DFT results

We ran r2SCAN on YCoNi4 (space group Cmmm) and found that its density of states within about 0.2 eV of the Fermi level is 0.687 states/eV per atom, its spin polarisation near the Fermi level is -56.05 % and its largest spin moment on one atom is 1.822 μB.

When PbCd₂Se₃ (space group Imm2) is calculated with PBEsol (remark: doubtful), the hole mass (harmonic mean over directions) is 0.534 m_e.

When PbCd₂ZnSe₄ (space group P3m1) (4.5 GPa) is calculated with HSE06@PBE, the theoretical band gap is 1.71 eV.

We ran SCAN on ScGe2SbTe5 (space group P3m1) (remark: doubtful: it includes the strain energy of another functional's geometry) and found that its formation energy is -0.41 eV/atom.

We ran PBEsol on ordered Cd₀.₅Zn₀.₅O (space group R3m) and found that its lattice constant a is 3.355 Å, its lattice constant c is 16.96 Å, its density is 6.320 g/cm³, its mean distance to the nearest neighbour is 2.012 Å and its shortest distance from Cd to another atom is 2.155 Å.

When Ni₂Si (space group P6₃/mmc) (lattice parameters set to Ni₂Ge values) is calculated with PBEsol, the theoretical band gap is 0.00 eV. In experiments on unstrained Ni2Si (Pnma), the band gap is 0 eV (metallic, no gap).

We ran GLLB-SC on ordered In₀.₈Al₀.₂P (space group Imm2) (8 GPa) and found that its theoretical band gap is 2.49 eV. When In0.8Al0.2P (P63mc) is measured, the band gap is 1.8 eV (nanostructure, 300 K, broad cathodoluminescence peak assigned to the shell).

We ran MACE-MPA-0 (machine-learned potential) on Hg2STe (space group P3m1) (remark: without LO-TO splitting) and found that its highest zone-center phonon is 202 cm-1.

We ran GFN1-xTB (tight binding) on Ga₅AlP₅As (space group Cm) ((001) biaxial strain, ε = +1%) and found that its volume is 23.9 Å³/atom.

We ran SevenNet-0 (machine-learned potential) on TiCo₂Al (space group P4/mmm) (-4.5% [001] uniaxial strain) and found that its volume is 12.3 Å³/atom.

When Pt2Hg2O7 (space group Fd-3m) is calculated with PBE, the density is 10.98 g/cm³, the mean distance to the nearest neighbour is 2.055 Å, the lattice constant a is 10.30 Å and the mean distance from the Pt site to its 6 nearest neighbours is 1.989 Å.

When BaSi (space group Cmcm) is calculated with PET-OMat-S (machine-learned potential), the volume is 32.0 Å³/atom. When it is measured, the volume is 30.97 Å³/atom (diffraction).

When Ba₃SrNb₂O₉ (space group P3̄m1) ((0001) biaxial strain, ε = -1.5%) is calculated with LDA, the theoretical band gap is 2.95 eV.

When Ta₂V₃C₅ (space group P6̄m2) is calculated with PBEsol, the density of states within about 0.2 eV of the Fermi level is 0.959 states/eV per atom.

When ordered SrZr₀.₅Ti₀.₅O₃ (space group Fm3̄m) ((111) biaxial strain, ε = -2%) is calculated with r2SCAN, the volume is 12.8 Å³/atom.

We ran LDA on half-Heusler MgAgSb ((001) biaxial strain, ε = +1.2%) and found that its density of states within about 0.2 eV of the Fermi level is 0.169 states/eV per atom and its mean Fermi velocity is 7.176 10⁵ m/s.